Measurements on SiO2 (P3121) find a volume of 12.58 Å³/atom (diffraction). We ran DFT-PBEsol on beta-cristobalite SiO2 (I-42d) and found that its volume is 15.2 Å³ per atom. Measurements on BaFI (P4/nmm) find a volume of 28.74 Å³/atom (diffraction). We ran PET-OMAD-S (machine-learned potential) on PbFCl-type BaFI and found that its volume is 28.0 Å³ per atom. When LiYS2 (R-3m) is calculated with DFT-PBEsol, the volume is 19.6 Å³ per atom. Experimentally, V (Im-3m) at ambient pressure has a volume of 13.72 Å³/atom (diffraction). We ran DFT-PBEsol on V (Im-3m) (P = 8 GPa) and found that its volume is 12.5 Å³ per atom.